Computed values

Formula	Space group	Case	Functional	Remark	Result	observed
Al3GaGeSb2Te	No. 8	-	r²SCAN	-	electron effective mass 0.16 mₑ	-
In2Se5S	P1	-	M08-HX	-	computed band gap E_g 3.72 eV	-
Y2ScInN4 (yttrium scandium indium nitride)	No. 47	at 2.5 GPa	DD-RSH-CAM	-	computed band gap E_g 1.71 eV	-
Mg3Hf2ZrIr3In3	No. 44	-	PBEsol	doubtful	directionally averaged hole effective mass (harmonic mean) 0.559 mₑ	-
rhombohedral Al4C3	-	-4.5% uniaxial strain along [1-100]	PBEsol	-	computed band gap E_g 0.56 eV	unstrained Al4C3 (R-3m): band gap = 2.3 eV (single crystal, optical absorption)
BaCaIn2Al2Te8	P422	-	PBEsol	-	frequency of the lowest Γ-point optical mode (negative values denote imaginary frequencies) 38.40 cm^-1	-
Zr2PdAu intermetallic	No. 225	-	HSE12s	-	atomic volume 19.3 Å³/atom	-
BaSrIn4O8	P-31m	-	PBEsol	doubtful	directionally averaged hole effective mass (harmonic mean) 3.033 mₑ	-
AgNbO3 (silver niobium oxide)	No. 99	-	M06-SX	-	computed lowest direct band-gap energy E_dir 3.846 eV; median of the energy distribution of optical transitions 8.248 eV	AgNbO3 (Pbcm): band gap = 2.8 eV (polycrystal, UV-vis absorption)
MoSe2 (molybdenum selenide)	No. 136	-	PBEsol	without LO-TO splitting	top zone-centre optical mode 285 cm^-1	MoSe2 (2H, P63/mmc): highest zone-centre phonon = 353 cm⁻¹ (few layers, film, 2 layers, 300 K, confocal Raman)
CdMoN2 (cadmium molybdenum nitride)	No. 194	-	optPBE-vdW	-	N(E) within ~0.2 eV of E_F 0.152 states/eV per atom	-
SnBi2Se2Te2	No. 160	-1.6% biaxial strain in the (0001) plane	rVV10	-	strain energy per atom 3.464 meV/atom; mean in-plane normal stress in the tension-positive convention -1.077 GPa	-